First-principles data

compound, symmetry, system, method, remark, result, expt.
rutile magnesium fluoride, -, -, revPBE, -, lattice constant a 4.763 Å; lattice constant c 3.126 Å, "a = 4.621, c = 3.05 Å (sellaite, rutile type, 291 K, X-ray diffraction)"
beta-RuP4, P-1, -, B3LYP, -, calculated least direct gap 2.54 eV, "band gap 0.64 eV (h, triclinic, powder, 400 to 550 K, thermal gap, twice the resistivity activation energy, resistivity vs temperature)"
ZrW2O8, P213, on the r2SCAN structure, evGW0, -, calculated band gap 6.3 eV, band gap 4.0 eV
Na2Be4(B2O5)(BO3)2, P1, -, r2SCAN+D4, -, formation energy -2.7 eV per atom, -
orthorhombic samarium aluminate, -, -, AM05, -, bulk modulus 190 GPa, "bulk modulus 198 GPa (perovskite, isotropic aggregate)"
claudetite (arsenic trioxide), No. 14, on the r2SCAN+rVV10 structure, "r2SCAN+rVV10 with independent particles and HSE06's gap, where absorption reaches 1 per μm", "by direct transitions alone, 0.26 eV above the indirect gap", calculated optical gap 5.28 eV, band gap 4.0 eV (monoclinic)
vacancy-ordered double perovskite rubidium hexabromotellurate, No. 225, -, PBE+D3, -, volume 35 Å³ per atom, -
La2Zr2O7, Fd-3m, -, DFT (PBE), -, bulk modulus 157 GPa, "bulk modulus 168 GPa (powder, synchrotron XRD in a diamond anvil cell)"